Ir2NiAgAl4 [No. 65]
functional: MACE-MPA-0 (machine-learned potential)
energy of formation: -0.61 eV per atom

CdInPS [No. 160], +1.2% uniaxial strain along [0001]
functional: PBEsol0
calculated band gap: 2.00 eV

InBrI2 [No. 8]
functional: HSE06+D3
density: 4.171 g/cm³
mean distance to the nearest neighbour: 2.607 Å
lattice constant a: 14.56 Å
lattice constant b: 4.323 Å
lattice constant c: 6.245 Å
β of the conventional cell: 114.7 °

TaCo3 [No. 69]
functional: HSE06
density of states within about 0.4 eV of the Fermi level: 0.366 states/eV per atom
spin polarisation near the Fermi level: -18.11 %
largest spin moment on one atom: 1.771 μB

Zr4N3 [R-3m], on the lattice of Ti4N3
functional: r2SCAN+SOC
density of states within about 0.2 eV of the Fermi level: 0.449 states/eV per atom

SbNbO4 [No. 88]
functional: SevenNet-0 (machine-learned potential)
volume: 13.3 Å³ per atom
lab value: SbNbO4 (Pna21): volume = 13.47 Å³/atom (diffraction)

CsZnAs [No. 194]
functional: r2SCAN+D3(BJ)
calculated smallest direct gap: 0.847 eV

ZrFeRhGa [No. 216]
functional: MS-PBEl
calculated smallest direct gap: 0.262 eV

Ra2ZrSnO6 [No. 225], +2% biaxial strain in the (001) plane, other dimensions held
functional: r2SCAN+D3(BJ)
mean electronic relative permittivity: 4.415
long-wavelength refractive index (mean over directions): 2.101
birefringence (extraordinary less ordinary index): -0.001

LiNa2SbSeS3 [No. 8]
functional: r²SCAN
static permittivity: 14.0

C15 Laves phase TaV2, -1% uniaxial strain along [110]
functional: mBEEF
calculated band gap: 0.00 eV
lab value: unstrained TaV2 (C-15, Fd-3m): band gap = 0 eV (a metal, no gap)

HfSnS2Te2 [No. 156], +3% uniaxial strain along [11-20]
functional: HSE06+D3(BJ)
volume: 25.9 Å³ per atom